First-principles data

hydroxylated monoclinic HfO$_{2}$($\bar{1}$11) with 2.3×10¹⁴ cm⁻² terminal and 2.3×10¹⁴ cm⁻² bridging OH groups, reaction O-Hf(MeCp)2(OMe)* + H2O → O-Hf(MeCp)2(OH)* + MeOH (co-reactant's ligand exchange; following O-H* + Hf(MeCp)2Me(OMe) → O-Hf(MeCp)2(OMe)* + CH4; the grafted Hf is bonded to one O of the surface), surface supercell of 1.31 nm²
functional: HSE06-D3(BJ)//r2SCAN+rVV10
remark: r2SCAN+rVV10 missed its lab check on barriers; a higher saddle may lie on the way; the barrier may be largely the molecule's release from another site
activation barrier (from the adsorbed state): 1.63 eV
transition-state energy (relative to the separated reactants): 0.46 eV
reverse barrier (from the adsorbed products): 1.04 eV

gaseous TiOI, name: iodooxotitanium
functional: ωB97M-V//ωB97X-D3(BJ)
Ti 3d share of the orbital emptied by vertical ionization: 88 %
I 5p share of the orbital emptied by vertical ionization: 5 %
share of the orbital emptied by vertical ionization that lies outside the free atoms' occupied shells: 6 %
root-mean-square radius of the orbital emptied by vertical ionization: 1.1 Å

CH$_{3}$C on Ni-terminated delta-Ni$_{2}$Si(100), cell setting b < a < c, A = 1.05 nm²
functional: rev-vdW-DF2
remark: not checked against measurements
mean formation energy per adsorbate (1.0 per nm², against CH4(g) and H2(g)): 2.02 eV
mean formation energy per adsorbate (1.9 per nm², against CH4(g) and H2(g)): 2.09 eV
mean formation energy per adsorbate (2.9 per nm², against CH4(g) and H2(g)): 2.24 eV
mean formation energy per adsorbate (9.6 per nm², against CH4(g) and H2(g)): 2.59 eV

bare Mo(110), reaction OMe* → H2C=O* + H* (ligand's decomposition on a metal; following MeOH → OMe* + H), 1.12 nm² cell
functional: RPBE//r2SCAN+rVV10
remark: not checked against measurements
reaction energy: 0.32 eV
reaction energy (to the product, at the best site found): -0.11 eV

amorphous WO3 with 4.1 OH per nm² (a model of tungsten's native oxide), reaction O-H* + HfCp2Me2 → O-Hf(C5H5)2Me* + CH4 (HfCp2Me2 = bis(cyclopentadienyl)dimethylhafnium), 1.46 nm² cell, gas at 10 Pa
functional: transition-state theory on optB88-vdW//r2SCAN+rVV10
remark: r2SCAN+rVV10 missed its lab check on sticking probabilities; a lower path may exist; one patch of a glass that a learned potential made
Arrhenius activation energy of the reaction from the adsorbed state (250 °C): 0.10 eV
log10 of the rate constant of the reaction from the adsorbed state in s⁻¹ (250 °C): 10.9
log10 of the reverse rate constant in s⁻¹ (250 °C): -11.7
log10 of the reaction probability per collision (250 °C): 0.0

diamond cubic Si (Fd$\bar{3}$m, No. 227), Au substitutional, lowest-energy configuration for each charge state
functional: DFT-r2SCAN
remark: the spin is unsure
relaxation volume (charge +1, Fermi level at the valence band top): 2.5 Å³
relaxation volume (charge +1, Fermi level at the conduction band bottom): -0.3 Å³
slope of the formation energy with tensile biaxial strain in the (001) plane (charge +1, Fermi level at the valence band top, minimum over orientations): -98 meV/%
slope of the formation energy with tensile biaxial strain in the (001) plane (charge +1, Fermi level at the valence band top, maximum over orientations): 138 meV/%
slope of the formation energy with tensile strain under uniaxial stress along [110] (charge +1, Fermi level at the valence band top, minimum over orientations): -46 meV/%
slope of the formation energy with tensile strain under uniaxial stress along [110] (charge +1, Fermi level at the valence band top, maximum over orientations): 65 meV/%

gas-phase dissociation SnEtCl3 → SnEtCl2 + Cl
functional: r2SCAN-D4//ωB97X-D3(BJ)
remark: not checked against measurements
bond dissociation energy at 0 K: 3.65 eV

HfO$_{2}$ in the tetragonal P42/nmc phase with 6.25% cerium substitution on the cation sublattice, in-plane cell vectors of the polar phase's (001) plane scaled by -3% biaxial strain, own orientation of lowest energy, one special quasi-random Hf$_{30}$Ce$_{2}$O$_{64}$ cell
functional: r2SCAN+rVV10
effective coordination number of Ce: 7.4
mean bond length of Ce: 2.270 Å
effective coordination number of Hf: 6.5
mean bond length of Hf: 2.123 Å
effective coordination number of O: 3.3
mean bond length of O: 2.130 Å

rhombohedral LaAlO$_{3}$, defect pair of a N-for-O substitution and a vacancy on the La sublattice, charge +2, C1 symmetry, local vibrational mode: the 2nd highest of 3 found about its light atoms, an asymmetric O-N-O stretch
functional: PBEsol at r2SCAN's lattice
remark: its lab check passed, but had no case like this; the structure may be metastable in r2SCAN; further local modes may be missing
harmonic wavenumber: 1082 cm-1

vapor-phase ligand metathesis of BCl$_{3}$ with SiH(CH$_{3}$)$_{3}$ giving BHCl$_{2}$ and SiCl(CH$_{3}$)$_{3}$
functional: ωB97M-V//ωB97X-D3(BJ)
remark: not checked against measurements
reaction enthalpy at 298 K: -42.3 kJ/mol
Gibbs energy of reaction at 100 °C and 1 bar: -45.8 kJ/mol
Gibbs energy of reaction at 200 °C and 1 bar: -46.7 kJ/mol
Gibbs energy of reaction at 300 °C and 1 bar: -47.6 kJ/mol
Gibbs energy of reaction at 400 °C and 1 bar: -48.4 kJ/mol

LaRu2Al2B (P4/mmm)
functional: DFT-r2SCAN
lattice constant a: 4.213 Å
lattice constant c: 5.679 Å
experiment: a = 4.21, c = 5.661 Å (295 K, diffraction)

amorphous multicomponent oxide with In, Ga and Zn cations in a mole ratio of 2:1:2, O atom (bonded to 2 In and 1 Zn; to 1 In and 3 Zn without the defect; 3.82 Å from the defect) at interstitial H (charge -1; as a hydroxyl; nearest metals Zn at 2.4 Å, In at 2.5 Å, Zn at 2.7 Å, Zn at 2.7 Å and In at 2.9 Å)
functional: LAK on r2SCAN geometries
remark: such values missed their lab check; a learned potential made the glass; metals trap two of the electrons, and in HSE06 such forms are almost never as stable as charge +1; includes a lasting rearrangement of the glass
quadrupole coupling C_Q of ¹⁷O: 4.48 MHz

TiBr$_{4}$ adsorbed on hydroxylated α-quartz SiO$_{2}$(0001) with 9.7 geminal OH groups per nm², molecularly adsorbed at 0.70 per nm²
functional: RPBE-D3//r2SCAN+rVV10
remark: the same calculation in r2SCAN+rVV10 missed its lab check
adsorption energy (negative if bound): -0.48 eV

La atom dissolved interstitially in amorphous La$_{2}$O$_{3}$, midgap Fermi level
functional: DFT-r2SCAN
remark: not checked against measurements; a learned potential made the glass
most stable charge state: 3 e

rutile-phase TiO$_{2}$ doped substitutionally with 2 La in place of Ti and interstitially with 2 Li per 8 formula units, lowest arrangement found, stress-free, space group Ima2, the ideal rutile cell's axes a ≤ b
functional: r2SCAN+rVV10
remark: not checked against measurements; the cell is polar, so this may be a frozen ferroelectric's response; undoped rutile TiO2 comes out much too soft; includes local shifts around the defects
ionic polarization from formal charges: 29.5 μC/cm²

low-density amorphous InGaZnO$_{4}$ (5.53 g/cm³), O atom (bonded to 3 In and 1 Zn; 3.61 Å from the defect) at interstitial H (charge +1; as a hydroxyl; nearest metals In at 2.6 Å, Zn at 2.7 Å, In at 2.8 Å, Ga at 3.0 Å and In at 3.1 Å)
functional: HSE06 on r2SCAN geometries
remark: such values missed their lab check; a learned potential made the glass
quadrupole coupling C_Q of ¹⁷O: 2.94 MHz